Simulation summary

r2SCAN+rVV10 predicts that Li7Pr2C in No. 11 has a volumetric mass density of 2.51 g/cm^3, an energy above the convex hull of competing phases of 15 meV per atom and a total density of states (TDOS) at E_F of 0.51 per eV per atom. r2SCAN+rVV10 predicts that sodium hydroxide (NaOH) in No. 62 has a volumetric mass density of 2.33 g/cm^3 and a cohesive energy of the solid of 3.55 eV atom⁻¹. Experimentally, NaOH (Cmcm) has a density of 2.03 g/cm³ and a cohesive energy of 999.75 kJ/mol, or 3.4539 eV per atom (298 K). DFT-PBE gives lead iodide (PbI2) in No. 166 a formation energy per atom of -0.67 eV atom⁻¹. When PbI2 (P-3m1) is measured, the formation enthalpy is -175.5 kJ/mol (standard enthalpy quoted from a thermochemical table). DFT (r2SCAN) gives Ag3CuF6 in No. 164 a formation energy per atom of -1.35 eV atom⁻¹. r2SCAN+U gives Mg2Ni3O8 in No. 10 a total magnetic moment per atom of 0.00 μB per atom. DFT (r2SCAN) gives LiTiOF3 in No. 9 a formation energy per atom of -3.43 eV atom⁻¹. PBEsol+DMFT at 600 K, paramagnetic gives Ca2MnWO6 in No. 14 a largest equal-time local moment ⟨m_z²⟩^(1/2) from dynamical mean-field theory (DMFT) of 4.81 μB, a largest screened local moment along one axis from paramagnetic DMFT of 4.8 μB and a paramagnetic bandgap E_g calculated with DMFT of 2.4 eV. DFT (r2SCAN) predicts that KLi4Br5 in No. 9 has an average volume per atom of 28.4 Å^3/atom. DFT (r2SCAN) predicts that Ti2CuP in P21/m has a formation energy per atom of -0.77 eV atom⁻¹. DFT-PBEsol gives CaAs2O6 in No. 162 a formation energy per atom of -1.87 eV atom⁻¹. hybrid DFT (HSE06) predicts that Na3AuS2 in R-3c has a calculated energy band gap of 3.51 eV. r2SCAN+rVV10 predicts that RbNiO2 in No. 12 has a Young's modulus (Y) of 44 GPa.